Task: estimate the HSE06@PBE result for MgZn3O4 [Amm2] (+1.5% uniaxial strain along [001]).
Answer: theoretical VBM–CBM gap 3.0 eV
In the lab, Mg0.25Zn0.75O (alloy, wurtzite, P63mc) shows a band gap of 3.8 eV (film, 300 K, optical absorption).

Task: estimate the DFT (PBEsol) result for cubic perovskite CaZrO3.
Answer: theoretical VBM–CBM gap 3.3 eV

Task: estimate the DFT (PBE) result for a sheet of InTeI (uniaxially strained by +3% along a shortest lattice vector, transverse dimensions unchanged).
Answer: theoretical VBM–CBM gap 1.9 eV

Q: What does WC give for SrPbTi2O6 [P4/mmm] (uniaxial strain ε = -2% along [001])?
A: The theoretical VBM–CBM gap is 1.8 eV.
Measurements on Pb0.5Sr0.5TiO3 (alloy) find an optical gap of 3.55 eV (film).